Computed values

| Formula | Space group | Case | Theory | Remark | Computed band gap [eV] | measured |
|---|---|---|---|---|---|---|
| trigonal Zn₄S₂SeTe | P3m1 | P3m1 order with 20% unlike pairs | PBEsol | - | 0.29 | - |
| trigonal B₂NP | P3m1 | at 6 GPa | LDA | - | 0.00 | - |
| IrRhCu6 | P-6m2 | at 8 GPa | LDA | - | 0.00 | - |
| orthorhombic PbBr₂ | Cmce | - | rev-vdW-DF2 | doubtful: a label or description may not fit the structure that was computed | 2.39 | PbBr2 (Pnma): band gap = 4.1 eV (8 K, two-photon excitation spectroscopy) |
| hexagonal ordered WS₁.₅Se₀.₅ | P6̄m2 | P-6m2 order with 20% unlike pairs | LDA | - | 0.46 | - |
| zinc-blende CdS | F-43m | -1% biaxial strain in the (110) plane | PBEsol+D3 | - | 0.94 | unstrained CdS (F-43m): band gap = 2.5 eV |
| In2O3 | P-3m1 | - | GW (G0W0@PBE) | - | 1.43 | In2O3 (Ia-3): band gap = 2.6 eV |
| monoclinic SiO₂ | C2/c | +0.8% uniaxial strain along [001] | PW91 | - | 5.71 | unstrained SiO2 (amorphous, fused silica): band gap = 9.0 eV (298 K) |
| cubic BaZrO₃ | Pm3̄m | - | HSE06@PBE | - | 5.06 | band gap = 4.93 eV (powder, diffuse reflectance) |
| trigonal Mo₂SSeTe₂ | P3m1 | - | LDA | - | 0.20 | - |
| monoclinic HfO₂ | P2₁/c | - | GW (G0W0@PBE) | - | 5.65 | band gap = 6.0 eV (monoclinic, approximate) |
| antiperovskite Co₃ZnC | - | - | PBEsol | - | 0.00 | - |
| orthorhombic Cu₄CoNiSn₂ | Amm2 | +2.4% uniaxial strain along [001], other dimensions held | LDA | - | 0.00 | - |
| orthorhombic Ta₃CN₂ | Amm2 | -1.2% biaxial strain in the (001) plane | RPBE | - | 0.00 | - |
| GeSSe | P3m1 | -0.8% biaxial strain in the (0001) plane | WC | - | 0.00 | - |
| rhombohedral CsPbCl₃ | R3m | +1% biaxial strain in the (0001) plane, other dimensions held | GW (G0W0@PBE) | - | 3.29 | - |
| tetragonal LiAu₂N | P4/mmm | - | PBEsol | - | 0.00 | - |
| GaSBr | Pmmn | -2.4% uniaxial strain along [010] | HSE06@PBE | - | 2.16 | - |
| Ga3AlN4 | Pmm2 | - | LDA | - | 2.26 | Ga3AlN4 (alloy, P63mc): band gap = 3.95 eV (film, 106 nm, 300 K, spectroscopic ellipsometry) |
| cubic YIn₃N₄ | Pm3̄m | - | rSCAN | doubtful: the gap is so narrow that the bands may be crossed or inverted | 0.13 | - |
| orthorhombic MoAg | Cmmm | -1.6% biaxial strain in the (100) plane | PBE | - | 0.00 | - |
| orthorhombic Pb₃ZrSn₂O₉ | Pmm2 | - | PBE | - | 1.52 | - |
| rhombohedral CoCu₂Al₂ | R3m | +1% biaxial strain in the (0001) plane | PBE | - | 0.00 | - |
| monoclinic Ge₂BiSbTe₅ | Cm | +3% biaxial strain in the (010) plane | HSE06 | doubtful: the k-points may have missed a band edge, or a crossing of bands | 0.35 | - |